Sm4Pd10In21 (C2/m): calculated and measured properties

Volume. Calculations give 21.18 Å³/atom with DFT-r2SCAN. Experiment gives 20.70 Å³/atom (diffraction).